A (010) slab of orthorhombic AlBN$_{2}$ (Pmc2$_{1}$) (film 15.1 angstroms in thickness) was studied in vdW-DF, where its ionization potential equals 5.24 eV.

Within PBE, a nanosheet of indium(I) iodide is found to have a lattice constant a of 4.941 Å, a mean distance to the nearest neighbour of 3.240 Å, a height between the outermost atoms of 3.444 Å and a mean distance from I to its 5 nearest neighbours of 3.448 Å.

A (110) slab of cubic Li$_{2}$AgIn (F-43m) (film 11.5 angstroms in thickness) was studied in WC, where its density of states within about 0.2 eV of the Fermi level equals 0.412 states/eV per atom.

A (100) slab of tetragonal CaPd$_{2}$As$_{2}$ (I4/mmm) (film 6.5 angstroms in thickness) was studied in revPBE (remark: doubtful: it includes the strain energy of another functional's geometry), where its surface energy equals 0.75 J/m².

Within PBE, monoclinic In$_{2}$GaAlN$_{4}$ (Cm) is found to have a shortest distance between two atoms of 1.889 Å.

Within SCAN, a Bi-for-Se substitution (site 3 of 4) in monoclinic ordered Hf$_{0.75}$Zr$_{0.25}$Se$_{2}$ (P2/m) (1 in every 16 substituted) (remark: doubtful) is found to have a net spin moment of the cell of 0.332 μB and a largest spin moment on one atom of 0.035 μB.

Within LDA, a (0001) slab of hexagonal diamond tin (film thickness: 7.7 Å, termination: H) is found to have a density of states within about 0.2 eV of the Fermi level of 0.029 states/eV per atom.

monoclinic SbPO$_{5}$ (C2/c) was studied in PBE, where its volume equals 12.9 Å³ per atom. Measurements on it find a volume of 12.35 Å³/atom (diffraction).

The neutral Li vacancy (10-fold site) in rhombohedral Li$_{2}$CdSnGe$_{2}$ (R3m) (24-atom cell, chemical potentials of the pure elements) was studied in SevenNet-l3i5 (machine-learned potential), where its defect formation energy equals 0.95 eV.

Within r2SCAN, an O-for-N substitution in hexagonal TaMoN$_{2}$ (P6$_{3}$/mmc) (6.25% O doping) (remark: doubtful: the cells may differ in a second way, such as a distortion that only some of them made, so their differences needn't come from the stated change) is found to have a lattice constant a of 2.905 Å, a lattice constant c of 11.49 Å, a mean distance from the doped site to its 6 nearest neighbours of 2.284 Å and a change in volume per atom of 0.503 %.

A (001) slab of columbite-type tin dioxide (film 10.5 angstroms in thickness) was studied in PBEsol, where its electron affinity equals 6.68 eV. As measured, SnO2 (P42/mnm) has an electron affinity of 4.8 eV.

A (10-10) slab of rhombohedral nickel monoaluminide (R-3m) (film 6.3 angstroms in thickness) was studied in PBE, where its mean distance to the nearest neighbour equals 2.431 Å, its distance between the film's outermost nuclei equals 5.328 Å and its shortest distance between two atoms equals 2.402 Å.

Within SevenNet-0 (machine-learned potential), MgZn2-type BaMg$_{2}$ is found to have a volume of 33.6 Å³ per atom. Experimentally, BaMg2 (P63/mmc) has a volume of 34.04 Å³/atom (293 K, diffraction).

Within PBEsol, a Co-for-Pt substitution in orthorhombic Ir$_{6}$Pt (Immm) (14.3% Co doping) (remark: doubtful) is found to have a net spin moment of the cell of 1.658 μB.

Within PBE+D3(BJ), a nanosheet of rhombohedral CaNiPI (R3m) (number of layers: 2) (remark: doubtful) is found to have a work function of 5.33 eV.

A slab model of the (100) surface of CoPt$_{2}$Ni$_{3}$ (around 13 Å in thickness, indices relative to the ordered structure's axes) was studied in PBE+rVV10L, where its work function equals 5.26 eV.

Cd substituting for Al in ScIn2AlO6 (R3) (1 in 4) was studied in PBE, where its lattice constant a equals 5.386 Å, its lattice constant c equals 14.38 Å, its mean distance from the doped site to its 6 nearest neighbours equals 2.243 Å and its change in volume per atom equals 3.734 %.

Within PBE+D3(BJ), the neutral O self-interstitial in alpha-PbO2-type germanium dioxide (Pbcn) (24-site supercell, μ_O at the O-rich limit) (remark: doubtful: it includes the strain energy of another functional's geometry) is found to have a defect formation energy of 4.45 eV.

A (110) slab of monoclinic lithium vanadium oxyfluoride (C2/m) (film 7.9 angstroms in thickness) was studied in r2SCAN, where its surface energy equals 1.16 J/m².

Within r2SCAN, vacancy-ordered double perovskite cesium hexachlorostannate is found to have an energy of formation of -1.80 eV per atom.

Within PET-MAD-S 1.6 (machine-learned potential), a (100) slab of tetragonal ordered AlP$_{0.5}$As$_{0.5}$ (P-4m2) (film 17.9 angstroms in thickness) is found to have a surface energy of 0.91 J/m².

Within vdW-DF-cx, orthorhombic Hf$_{2}$TiVN$_{4}$ (Cmmm) (remark: doubtful: it includes the strain energy of another functional's geometry) is found to have an energy of formation of -1.94 eV per atom.

cubic lithium oxide (Fm-3m) was studied in PBE, where its lattice constant a equals 4.627 Å. In experiments on it, a = 4.628 Å (antifluorite).

Within HSE06, orthorhombic GaVS$_{4}$ (Cmcm) is found to have a calculated smallest direct gap of 1.410 eV.

A sheet of 1T-CrTe2 (P-3m1) (1 layer) was studied in LDA, where its net moment equals 0.81 μB per atom.

Within PBEsol+D3(BJ), the (11-20) surface of PbSiGe2 (R3m) (6.3 Å film) is found to have a work function of 4.69 eV.

monoclinic W$_{4}$As$_{3}$Te$_{2}$I$_{3}$ (Pm) was studied in LDA, where its density of states within about 0.4 eV of the Fermi level equals 0.467 states/eV per atom.

Within LDA, the (001) surface of SrSi2 (P4132) (6.5 Å film) is found to have a work function of 3.21 eV.

rock-salt InP (Fm-3m) was studied in PBEsol, where its density of states within about 0.2 eV of the Fermi level equals 0.519 states/eV per atom and its mean Fermi velocity equals 7.531 10⁵ m/s.

The (10-10) surface of wurtzite AlAs (P63mc) (13.9 Å film) was studied in PBEsol, where its surface energy equals 0.71 J/m².

A nanosheet of monoclinic ordered W$_{0.5}$Mo$_{0.5}$Se$_{2}$ (C2/m) (number of layers: 2) was studied in r²SCAN+D3(BJ), where its electron affinity equals 3.90 eV.

A (110) slab of B1 sodium bromide (film 8.5 angstroms in thickness) was studied in HSE06, where its electron affinity equals 2.13 eV. Experiment gives NaBr (Fm-3m) an electron affinity of 0.4 eV (experimental parameter quoted from the review by Poole et al.).